PtRhCu2 (R3m)
functional: SevenNet-l3i5 (machine-learned potential)
remark: without LO-TO splitting
top zone-centre optical mode: 242 cm⁻¹

InSbSeTe2, sheet
functional: PET-OMat-S (machine-learned potential)
remark: without LO-TO splitting
top zone-centre optical mode: 178 cm⁻¹

chalcopyrite CuAlTe$_{2}$, +1.2% [110] uniaxial strain
functional: SevenNet-l3i5 (machine-learned potential)
remark: without LO-TO splitting
top zone-centre optical mode: 305 cm⁻¹

Ag1 Cu2 In1 (#216)
functional: PET-OMat-S (machine-learned potential)
remark: without LO-TO splitting
top zone-centre optical mode: 164 cm⁻¹

ideal beta-cristobalite SiO$_{2}$
functional: Vashishta (force field)
remark: without LO-TO splitting
top zone-centre optical mode: 559 cm⁻¹
experiment: SiO2 (rutile (stishovite), P42/mnm): highest zone-centre phonon 967 cm⁻¹ (Raman scattering)

In1 N3 Y2 (#164), pressure: 10 GPa
functional: DFT-r2SCAN
remark: without LO-TO splitting
top zone-centre optical mode: 611 cm⁻¹

As1 Br1 Cd2 (#156), in the unit cell of Cd$_{2}$AsCl
functional: DFT-PBE
remark: without LO-TO splitting
top zone-centre optical mode: 205 cm⁻¹

Se2 Si1 (#122), in the unit cell of SiS$_{2}$
functional: DFT-PBEsol
remark: without LO-TO splitting
top zone-centre optical mode: 469 cm⁻¹
experiment: unstrained Se2 Si1 (bulk chain structure of edge-sharing tetrahedra, Ibam): highest zone-centre phonon 515 cm⁻¹ (Raman)

B2 MgAg, +3% [110] uniaxial strain
functional: DFT (LDA)
remark: without LO-TO splitting
top zone-centre optical mode: 223 cm⁻¹

Tl3BrI2 (P4/mmm)
functional: PET-OMAD-S (machine-learned potential)
remark: without LO-TO splitting
top zone-centre optical mode: 93 cm⁻¹

N2 Sn1 Zn1 (#166)
functional: PET-OMat-S (machine-learned potential)
remark: without LO-TO splitting
top zone-centre optical mode: 523 cm⁻¹

MoPt2-type VNi$_{2}$, +1% [100] uniaxial strain
functional: MEAM (force field)
remark: doubtful: it relaxed to a cell whose proportions differ from the given one's by over 8%; without LO-TO splitting
top zone-centre optical mode: 401 cm⁻¹